{"compound": "Cs2K2H3Br", "space_group": "Pmmm", "method": "GGA-PBEsol", "formation energy [eV per atom]": -0.56}
{"compound": "Ga7P2As2Sb3", "space_group": "I-4m2", "method": "r2SCAN meta-GGA", "direction-averaged hole mass mh (harmonic mean) [m_0]": 0.104}
{"compound": "magnesium lutetium hafnium oxide (MgLu2HfO6)", "space_group": "R3", "method": "r2SCAN meta-GGA", "lowest Γ-point phonon frequency excluding acoustic modes (imaginary reported as negative) [cm^-1]": 119.4, "mean high-frequency relative permittivity": 3.877, "direction-averaged n(0)": 1.969, "extraordinary minus ordinary refractive index": -0.051}
{"compound": "Ba-Zn-Ga-Al compound BaZnGa2Al", "space_group": "I-4m2", "system": "+1% uniaxial strain along [001]", "method": "GGA-PBEsol", "density of states within about 0.2 eV of the Fermi energy [states/eV per atom]": 0.321, "strain energy [meV atom⁻¹]": 0.452, "uniaxial stress (tension positive) [GPa]": 0.669}
{"compound": "Nb2Mo4IrPt", "space_group": "Pm", "method": "TPSS", "remark": "doubtful: it includes the strain energy of another functional's geometry", "formation energy [eV per atom]": -0.20}
{"compound": "Cd3HgSSeTe2", "space_group": "Cm", "method": "PET-OMAD-S (machine-learned potential)", "atomic volume [Å³ per atom]": 30.3}
{"compound": "In6NP4As", "space_group": "P3m1", "method": "GFN1-xTB (tight binding)", "lowest Γ-point phonon frequency excluding acoustic modes (imaginary reported as negative) [cm^-1]": 16.15}
{"compound": "sodium copper oxide (Na5CuO4)", "space_group": "C2/m", "method": "GW (G0W0 from HSE06)", "calculated smallest direct gap [eV]": 3.653}
{"compound": "Sr-Rh-Sn compound SrRhSn", "space_group": "P4/nmm", "method": "r2SCAN meta-GGA", "lattice constant a [angstrom]": 4.546, "c [angstrom]": 7.502, "D_calc [g/cm³]": 6.623, "average nearest-neighbor distance [angstrom]": 2.878, "shortest Sr–neighbor distance in the first coordination shell [angstrom]": 3.274, "longest center-to-vertex distance in the Sr coordination polyhedron [angstrom]": 3.348}
{"compound": "BaSrZnP2", "space_group": "Cmc21", "method": "PBE0", "atomic volume [Å³ per atom]": 26.9}
{"compound": "In3AlAs2Sb2", "space_group": "Pmm2", "system": "+3% uniaxial strain along [010]", "method": "PET-OMAD-S (machine-learned potential)", "strain energy [meV atom⁻¹]": 4.787, "uniaxial stress (tension positive) [GPa]": 1.720}
{"compound": "FeNbF6", "space_group": "Fm-3m", "method": "GGA-PBEsol", "magnetic moment per atom [Bohr magnetons per atom]": 0.38}
{"compound": "anti-NiAs-type NbN", "system": "+1% biaxial strain in the (11-20) plane", "method": "PET-OMat-S (machine-learned potential)", "atomic volume [Å³ per atom]": 11.1, "experiment": "unstrained NbN (P63/mmc): volume 10.55 Å³/atom (diffraction)"}
{"compound": "InAs", "space_group": "Pa-3", "method": "GAM", "atomic volume [Å³ per atom]": 28.9, "experiment": "InAs (F-43m): volume 27.79 Å³/atom (diffraction)"}
{"compound": "lutetium indium tungsten oxide (LuInW2O8)", "space_group": "P-3m1", "method": "PET-MAD-S 1.6 (machine-learned potential)", "single-crystal elastic constant C44 [GPa]": 9.97, "ν_VRH": 0.310, "longitudinal wave velocity of the polycrystalline aggregate [km s⁻¹]": 2.959, "speed of sound (shear waves, polycrystal) [km s⁻¹]": 1.552, "θD from the mean sound velocity [K]": 194.2}
{"compound": "sodium indium tungsten oxide (NaInW2O8)", "space_group": "P-3m1", "method": "r2SCAN meta-GGA", "CBM effective mass [m_0]": 1.88}
{"compound": "Ti-Nb-Co-Al compound TiNbCoAl5", "space_group": "P4/mmm", "method": "DFT-LDA", "remark": "doubtful: it includes the strain energy of another functional's geometry", "formation energy [eV per atom]": -0.29}
{"compound": "RuO4", "space_group": "I-42m", "method": "PET-MAD-S 1.6+D3(BJ) (machine-learned potential)", "lowest Γ-point phonon frequency excluding acoustic modes (imaginary reported as negative) [cm^-1]": 84.78}
{"compound": "magnesium gallium selenide (MgGa2Se4)", "space_group": "Fd-3m", "system": "on the lattice of MgSc2Se4", "method": "r2SCAN0", "calculated E_gap [eV]": 2.23, "experiment": "unstrained MgGa2Se4 (defect chalcopyrite-like, tetragonal, I-4): band gap 2.96 eV (powder, 300 K, UV-Vis-NIR diffuse reflectance)"}
{"compound": "Ba2CrNbSO5", "space_group": "I4mm", "method": "LAK", "remark": "not the ground state", "magnetic moment per atom [Bohr magnetons per atom]": 0.30}
{"compound": "Cd-Co compound Cd4Co", "space_group": "I4/m", "method": "BEEF-vdW", "density of states within about 0.2 eV of the Fermi energy [states/eV per atom]": 0.537}
{"compound": "lutetium titanium nitride (LuTiN2)", "space_group": "R-3m", "method": "PET-MAD-S 1.6 (machine-learned potential)", "polycrystalline shear modulus in the Voigt-Reuss-Hill approximation [GPa]": 165.9, "polycrystalline Young's modulus (Hill) [GPa]": 395.2, "single-crystal elastic constant C11 [GPa]": 420.9, "single-crystal elastic constant C12 [GPa]": 103.1, "single-crystal elastic constant C13 [GPa]": 108.0, "single-crystal elastic constant C33 [GPa]": 438.8}
{"compound": "K2SnSe3", "space_group": "P-1", "system": "-0.5% biaxial strain in the (001) plane", "method": "r2SCAN meta-GGA", "lattice constant a [angstrom]": 6.904, "lattice parameter b [angstrom]": 7.613, "c [angstrom]": 8.711, "D_calc [g/cm³]": 3.565, "average nearest-neighbor distance [angstrom]": 2.793, "shortest Se–neighbor distance in the first coordination shell [angstrom]": 2.475, "experiment": "unstrained K2SnSe3 (triclinic, P-1): density 3.53 g/cm³ (single crystal, calculated from X-ray cell)"}
{"compound": "Mg2Al2S2Se3", "space_group": "P-3m1", "system": "-3% uniaxial strain along [1-100]", "method": "HSE06+D3", "mean transverse strain ε_trans [%]": 0.747}
{"compound": "ZnAlBO4", "space_group": "I-4", "system": "+1.6% biaxial strain in the (001) plane", "method": "HSE06 hybrid DFT", "calculated E_gap [eV]": 5.93}
{"compound": "KRbMgZn2Se4", "space_group": "Cm", "method": "r2SCAN meta-GGA", "formation energy [eV per atom]": -1.20}
{"compound": "magnesium zinc selenide (Mg3ZnSe4)", "space_group": "Amm2", "system": "+2% biaxial strain in the (010) plane", "method": "r2SCAN meta-GGA", "remark": "without LO-TO splitting", "highest Γ-point phonon frequency [cm^-1]": 306}
{"compound": "hafnium zirconium tin selenide (Hf2ZrSnSe8)", "space_group": "P3m1", "system": "+3.6% shear strain between [11-20] and [0001]", "method": "M08-SO", "calculated E_gap [eV]": 2.90}
{"compound": "tin silicide (Sn3Si7)", "space_group": "I-4m2", "system": "+3% uniaxial strain along [110]", "method": "HSE06 hybrid DFT", "strain energy [meV atom⁻¹]": 6.526, "uniaxial stress (tension positive) [GPa]": 3.000}
{"compound": "Ti-Zn-Pd compound Ti4ZnPd", "space_group": "Cmmm", "method": "PET-OMat-S (machine-learned potential)", "remark": "without LO-TO splitting", "highest Γ-point phonon frequency [cm^-1]": 291}
{"compound": "tantalum niobium nitride (TaNb5N6)", "space_group": "P-62m", "method": "PET-OMat-S (machine-learned potential)", "remark": "without LO-TO splitting", "highest Γ-point phonon frequency [cm^-1]": 643}
{"compound": "Zr2Cu4ZnAl", "space_group": "P-3m1", "method": "r2SCAN+rVV10", "density of states within about 0.2 eV of the Fermi energy [states/eV per atom]": 0.375}